compound & symmetry & case & lab value & theory & remark & result \\
\hline
delafossite LaCuO2 & R-3m, #166 & (11-20) facet, thickness t = 5.7 Å & - & GGA-PBE & - & electron affinity 1.5 eV \\
Zn8Se3STe4 & I-4m2 & - & - & Stillinger-Weber (force field) & - & shear modulus (Hill average) 32.30 GPa; Young's modulus (Hill average) 85.22 GPa; highest zone-centre vibration of the computed cell 402.1 cm⁻¹; energy of mixing from Zn2SeTe and Zn2STe in the P-4m2 structure 1.543 meV/atom; Poisson's ratio (Hill average) 0.319; longitudinal speed of sound in a polycrystal 4.770 km/s \\
monoclinic Co2CuAl & C2/c, #15 & (001) facet, thickness t = 8.3 Å & - & optB86b-vdW & - & work function 4.9 eV \\
ZrTiSi2 & Pmc21 & (010) surface, 10.3 Å film & - & DFT-LDA & - & density of states within about 0.2 eV of the Fermi level 0.734 states/eV per atom \\
rhombohedral K4ZnAs2 & R-3m, #166 & - & volume = 36.67 Å³/atom (293 K, diffraction) & GGA-PBEsol & - & volume 35 Å³ per atom \\
GaAl2 & - & (001) surface slab, t_film ≈ 9 Å, surface ∥ parent {111}_cubic, outermost Al → Cd & - & GGA-PBE & - & work function 3.8 eV \\
rhombohedral InAlPSb & R3m, #160 & (11-20) facet, thickness t = 8.5 Å & - & revPBE & - & electron affinity 3.9 eV \\
monoclinic Hf2TiVO8 & P2/m, #10 & neutral vanadium-on-Hf antisite, simulation box of 24 atoms & - & r²SCAN+rVV10 & - & net spin moment of the cell 3 μB; largest spin moment on one atom 1.054 μB \\
monoclinic EuPtAlGa2 & C2, #5 & - & - & GGA-PBEsol & - & density 8.888 g/cm³; mean distance to the nearest neighbour 2.614 Å; mean distance from Ga to its 4 nearest neighbours 2.583 Å; mean distance from Al to its 4 nearest neighbours 2.570 Å \\
orthorhombic Co2CuAg & Pmm2, #25 & - & - & SCAN & - & net magnetic moment 0.9 μB per atom \\
In2TeSe & P4/mmm & - & - & DFT-LDA & - & density of states within about 0.4 eV of the Fermi level 0.446 states/eV per atom \\
hexagonal hafnium nitride & P63/mmc, #194 & (10-10) facet, thickness t = 10.8 Å & - & vdW-DF-C09 & - & density of states within about 0.2 eV of the Fermi level 0.369 states/eV per atom \\
monoclinic Li4GeSiS6 & Cm, #8 & neutral Li monovacancy (site 1 of 2), 36-atom host supercell, chemical potentials taken from the elemental phases & - & GGA-PBE & - & formation energy 3.7 eV \\
orthorhombic NbW3B4 & Amm2, #38 & - & - & revPBE & - & density of states within about 0.4 eV of the Fermi level 0.368 states/eV per atom \\
Au3Y3Se4S2 & R3 & - & - & GGA-PBEsol & doubtful: it includes the strain energy of another functional's geometry & formation energy -1.0 eV per atom \\
monoclinic CaGa2C2 & P2/m, #10 & (110) facet, thickness t = 10.2 Å & - & GGA-PBE & - & mean distance to the nearest neighbour 2.055 Å; distance between the film's outermost nuclei 8.650 Å; shortest distance between two atoms 1.373 Å \\